Calculated properties

compound & symmetry & system & experiment & functional & remark & result \\
\hline
TiPtNi2Si4 & Pm, no. 6 & -3% uniaxial strain parallel to [001] & - & LAK & - & calculated bandgap 0.00 eV \\
CH6BF4N3 & R3m, no. 160 & at p = 2 GPa & - & HSE06+D3 & without LO-TO splitting & highest-frequency Γ mode without LO–TO splitting 3683 cm-1 \\
C4Te6 & P21/c, no. 14 & - & - & PBEsol+D3(BJ) & doubtful: it includes the strain energy of another functional's geometry & formation energy from the elements 0.96 eV per atom \\
PbBPO5 & P3121 & - & volume = 11.55 Å³/atom (diffraction) & HSE06 & - & V/N 12.0 Å³ per atom \\
InSiO3 & P-31m, no. 162 & - & - & mTASK & - & electron band mass 0.39 m0 \\
RbLiHgTe2 & I-4m2 & - & - & PET-MAD-S 1.6 (machine-learned potential) & - & lowest zone-center optical phonon frequency (negative if imaginary) 36.29 cm-1 \\
Nb2Ti3Mo4 & P-3m1, no. 164 & - & - & MACE-MPA-0 (machine-learned potential) & without LO-TO splitting & highest-frequency Γ mode without LO–TO splitting 248 cm-1 \\
NbRuCoAl & F-43m, no. 216 & - & - & HSE06 & - & electronic DOS in a window of about ±0.2 eV centered on the Fermi energy 0.223 states/eV per atom; spin polarisation of the electronic states near the Fermi level 99.98 %; maximum site-projected spin moment 1.541 μ_B \\
Y3Sc2In2N7 & I4/mmm & - & - & r2SCAN & - & electron band mass 0.27 m0 \\
Ta2Ru4NiPt & P4/mmm & - & - & AM05 & - & electronic DOS in a window of about ±0.2 eV centered on the Fermi energy 0.863 states/eV per atom \\
MgVF6 & P4/mmm, no. 123 & P4/mmm chemical order, 33% hetero-pairs & - & MVS & - & magnetic moment 0.14 μB/atom \\
C6H18Cr2N12 & R-3, no. 148 & at p = 1 GPa & - & r²SCAN+rVV10 & - & relative volume change -4.781 % \\